Computed values

[HSE06 hybrid DFT] monoclinic BaPdZnGa in Cm: electronic DOS in a window of about ±0.4 eV centered on the Fermi energy = 0.493 states/eV per atom
[rVV10] monoclinic AuPS2 in Cm, +1.6% uniaxial strain parallel to [001] (remark: without LO-TO splitting): top zone-centre optical mode = 623 cm^-1
[MACE-MPA-0 (machine-learned potential)] Ca2AlBiO6 in R3: bulk modulus = 115 GPa
[r2SCAN meta-GGA] monoclinic ordered Al0.5Ga0.5NbO4 in Cm: heat of formation = -2.83 eV atom⁻¹
[HSE06 hybrid DFT] tetragonal Nb2Mo in I4/mmm: electronic DOS in a window of about ±0.2 eV centered on the Fermi energy = 0.764 states/eV per atom, mean Fermi velocity ⟨vF⟩ = 6.024 10⁵ m/s
[HSE06 hybrid DFT] Si-III, under biaxial strain of +1% in the (111) plane, other dimensions fixed: E_strain = 2.548 meV/atom, average in-plane normal stress (+ tensile, − compressive) = 2.294 GPa
[r2SCAN meta-GGA] tetragonal ordered Al0.5In0.5Sc in P4/mmm: ρ_calc = 4.612 g/cm³, mean nearest-neighbor separation = 3.064 Å, length of lattice vector a = 4.449 Å, c = 4.215 Å, mean distance d_avg of the 12 nearest atoms from the Al site = 3.092 Å
[HSE12s+SOC] tetragonal Sc2HfCu in P4/mmm: calculated bandgap = 0.00 eV
[PET-OMat-S (machine-learned potential)] trigonal CsKLiInCl6 in P3m1: heat of formation = -1.81 eV atom⁻¹
[r2SCAN+SOC] cubic ScAgCuIn in F-43m: heat of formation = -0.33 eV atom⁻¹
[r2SCAN meta-GGA] rhombohedral CdTlAs3O6 in R3: heat of formation = -1.18 eV atom⁻¹
[DFT-LDA] CdZnGe2Bi4 in I-4: C33 = 60.79 GPa, C44 = 23.92 GPa, VRH Poisson's ratio = 0.323, aggregate compressional wave velocity VP = 3.020 km s⁻¹, transverse acoustic velocity vT in polycrystalline form = 1.546 km s⁻¹, Debye characteristic temperature from elastic data = 163.2 K
[HISS] tetragonal Pt2AuZn3 in P4/mmm, at p = 3 GPa: average volume per atom = 14.5 Å3/atom
[SCAN+rVV10] orthorhombic ZrIr2Pt in Cmmm: average volume per atom = 15.1 Å3/atom
[optB88-vdW] tetragonal Cu2In in I4/mmm: heat of formation = 0.11 eV atom⁻¹; vs expt.: Cu2In (η, P63/mmc): formation enthalpy = -24 kJ/mol, or -0.0829 eV/atom
[SOGGA] PtPdPb4 in P4/mmm: electronic DOS in a window of about ±0.2 eV centered on the Fermi energy = 0.502 states/eV per atom
[DFT (PBEsol)] orthorhombic TaSi2 in Cmcm: average volume per atom = 14.7 Å3/atom; vs expt.: TaSi2 (P6422): volume = 14.47 Å³/atom (diffraction)
[r2SCAN meta-GGA] tetragonal K2MgSiTe4 in I-4: min. optical phonon freq. at Γ (imag. as negative) = 33.52 cm^-1
[DFT (PBEsol)] monoclinic SrNi3ZnAl in P2/m: min. optical phonon freq. at Γ (imag. as negative) = 115.5 cm^-1, EPC constant λ = 0.272, electron MFP at 300 K = 8.142 nm
[vdW-DF3-opt2] Cd2Hg2S3Se in Amm2 (remark: doubtful: it includes the strain energy of another functional's geometry): heat of formation = -0.44 eV atom⁻¹
[HISS] rhombohedral LaNi2Ge in R-3m: calculated bandgap = 0.00 eV
[r2SCAN meta-GGA] ZnBiS2I in C2/m: heat of formation = -0.59 eV atom⁻¹
[DSH] orthorhombic Ca3SeC3 in Cmmm: calculated Eg^dir = 1.554 eV
[DFT (PBEsol)] L12 TiPd3: electronic DOS in a window of about ±0.2 eV centered on the Fermi energy = 0.569 states/eV per atom, mean Fermi velocity ⟨vF⟩ = 2.072 10⁵ m/s, direction-averaged Drude plasma frequency = 2.626 eV, orientation-averaged ρλ product = 31.71 10⁻¹⁶ Ω m²
[MACE-MPA-0 (machine-learned potential)] VNbWP3 in R3: average volume per atom = 14.5 Å3/atom
[TASK] trigonal ordered Na0.5Li0.5NbS2 in P-3m1: orientationally averaged effective hole mass (harmonic average) = 0.609 m_e
[SevenNet-l3i5 (machine-learned potential)] CsRbHOBr in Cm (remark: without LO-TO splitting): top zone-centre optical mode = 3686 cm^-1
[r2SCAN meta-GGA] TiIrAgAl6 in P4mm: electronic DOS in a window of about ±0.2 eV centered on the Fermi energy = 0.367 states/eV per atom
[LAK] cubic IrPTe in P213: calculated Eg^dir = 1.947 eV
[r2SCAN meta-GGA] TiNiZnIn in F-43m: calculated bandgap = 0.00 eV
[GW (G₀W₀@r2SCAN)] tetragonal ordered NaIn0.5Al0.5S2 in I-4: calculated bandgap = 4.48 eV
[r2SCAN meta-GGA] Pt3Si2 in P-3m1: average volume per atom = 16.0 Å3/atom